Calculated properties

We ran r²SCAN+rVV10 on Ba₄₀RuBi₁₆O₁₅ (112) (I4mm) (remark: may be polar) and found that its specific surface energy is 0.61 J/m2.
When HfNi₄Zn (F4̄3m) is calculated with r2SCAN meta-GGA, the rms electron velocity at the Fermi level is 2.88 10⁵ m/s, the a-axis plasma frequency is 3.52 eV, the plasma frequency for light polarized along b is 3.52 eV and the intraband plasma frequency for c-axis polarisation is 3.52 eV.
We ran r²SCAN+rVV10 on Na2Ni3Ge4 (P-3m1) and found that its total magnetic moment per atom is 0.00 μB per atom.
When ScAlTeS₂ (P3̄m1) is calculated with HSE06+D3, the ΔH_f is -1.40 eV atom⁻¹.
When LaNdWO₆ (I4₁cd) is calculated with r2SCAN meta-GGA, the mass density is 7.09 g/cm³ and the energy relative to competing phases is 22 meV/atom.
We ran HSE06 hybrid DFT on ZnGaPS (R3m) and found that its calculated lowest direct bandgap is 2.90 eV.
We ran r²SCANh on the neutral oxygen vacancy in MgBeGeO₄ (Pnma) (O-rich) and found that its formation energy is 5.44 eV.
When Sc₅Te₄Se₄ (C2/m) is calculated with r²SCAN+rVV10, the bulk modulus K is 50 GPa.
We ran r²SCAN+rVV10 on NaTa₂In (P4/nmm) and found that its mean atomic volume is 22.1 Å^3/atom.
When Ca3SnTe4 (Cmmm) is calculated with HSE06 hybrid DFT, the calculated E_g is 2.33 eV.
When Fe4Al3 (I4/mmm) is calculated with r2SCAN meta-GGA, the total magnetic moment per atom is 0.00 μB per atom.
When CaAu₈Al₄ (I4/mmm) is calculated with r2SCAN meta-GGA, the bulk modulus K is 112 GPa.
When Pd5Pt4Bi (I4/mmm) is calculated with r2SCAN meta-GGA (remark: the magnetic order is undecided), the total magnetic moment per atom is 0.12 μB per atom.
When ScPt₄Al (I4/mmm) is calculated with r2SCAN meta-GGA, the ΔH_f is -1.14 eV atom⁻¹.
When La₂ZnNiO₆ (P2₁/c) is calculated with r²SCAN+U, the first-step weight loss due to O₂ release is 1.6 %.
When CsAlTe₂ (I4̄2d) is calculated with G0W0 with spin-orbit coupling, the calculated E_g is 3.44 eV.
We ran r2SCAN meta-GGA on CuV₂O₆ (P1̄) and found that its maximum local magnetic moment is 0.67 μ_B, its saturation magnetic polarisation J_s is 0.00 T and its energetic preference for ferromagnetism over the lowest-lying alternative ordering is -8 meV per magnetic atom. Measurements on CuV2O6 (triclinic, P-1) find an ordered moment of 0.72 μB (for Cu, 0 K, powder neutron diffraction with NMR extrapolation).
When RbSc₄S₆ (P2₁/m) is calculated with r2SCAN meta-GGA, the energy relative to competing phases is 19 meV/atom and the Fermi-level density of states is 0.29 per eV per atom.
We ran DFT (PBEsol) on Fe₃Co₃B₂Sb (P4₂/mcm) and found that its total magnetic moment per atom is 0.96 μB per atom.
When hexagonal TaSi₂ (112̄2) is calculated with r2SCAN meta-GGA, the specific surface energy is 2.29 J/m2.
When TiVRu2 (Fm-3m) is calculated with r2SCAN meta-GGA, the bulk modulus K is 240 GPa.
When TiZnGa₂ (100) (Pmma) is calculated with r2SCAN meta-GGA, the E_vac − E_F is 4.09 eV.
When LiScTe2 (Fd-3m) is calculated with r2SCAN meta-GGA, the mass density is 4.88 g/cm³, the energy relative to competing phases is 17 meV/atom and the cohesive energy is 3.91 eV atom⁻¹.
When ThTiO₄ (I4₁/a) is calculated with DD-r²SCANH with spin-orbit coupling, the DD-r2SCANH minimum direct gap minus fundamental gap is 0.10 eV.